Formula & Symmetry & System & experiment & Method & Remark & Highest optical phonon frequency at Γ [cm-1] \\
\hline
InGaO3 & R3c & - & - & GGA-PBE & without LO-TO splitting & 607 \\
γ-TiAl & P4/mmm & +1% uniaxial strain along [100] & - & EAM (force field) & without LO-TO splitting & 410 \\
WOS & No. 187 & - & - & optB88-vdW & without LO-TO splitting & 670 \\
SiGe & No. 156 & - & Si0.5Ge0.5 (diamond-type random alloy, Fd-3m): highest zone-centre phonon = 490 cm⁻¹ (film, 300 K, Raman scattering) & MACE-MPA-0 (machine-learned potential) & without LO-TO splitting & 400 \\
manganese germanide (MnGe₂) & No. 140 & - & - & GGA-PBE & without LO-TO splitting & 306 \\
B2 HfPt & No. 221 & - & - & GGA-PBE & without LO-TO splitting & 99 \\
cadmium tin fluoride (CdSnF₆) & No. 148 & +4.5% isotropic strain within the (0001) plane & - & GGA-PBE & without LO-TO splitting & 575 \\
CaZnSeTe & No. 156 & - & - & GGA-PBEsol & without LO-TO splitting & 236 \\